Simulation summary

Compound  Space group  Theory  Result  experimental value
ZnBaP<sub>2</sub>  P2<sub>1</sub>/m, #11  r2SCAN+rVV10  magnetization M 0.0 Bohr magnetons per atom  -
Al<sub>3</sub>CoSc<sub>3</sub>Ge<sub>2</sub>  P-62m, #189  DFT (r2SCAN)  magnetization M 0.0 Bohr magnetons per atom  -
Hg2WTe2O8  P-1  DD-RSH-CAM with spin-orbit coupling  calculated E<sub>g</sub>^dir − E<sub>g</sub> (DD-RSH-CAM) 0.00 eV  -
TlAuAs<sub>2</sub>  C2/m, #12  DFT (r2SCAN)  crystallographic density D<sub>x</sub> 8.33 g/cm³; energy relative to competing phases 45 meV/atom; density of states at the Fermi level 0.10 per eV per atom  -
MnPtI6  P312  r2SCAN+U  enthalpy of formation -0.4 eV atom⁻¹  -
CaHSeI  Pmn2<sub>1</sub>, #31  r2SCAN+rVV10  enthalpy of formation -1.3 eV atom⁻¹  -
LiSbSe<sub>2</sub>  Fd-3m, #227  G₀W₀@r2SCAN (with r2SCAN's spin-orbit coupling added)  calculated minimum direct band gap (G0W0+SOC) 1.78 eV; calculated E<sub>g</sub>,dir − E<sub>g</sub> (G0W0+SOC) 0.19 eV  -
monazite-type BiPO4  P21/c  DFT (r2SCAN)  calculated band gap 4.5 eV  band gap = 3.92 eV (powder, diffuse reflectance)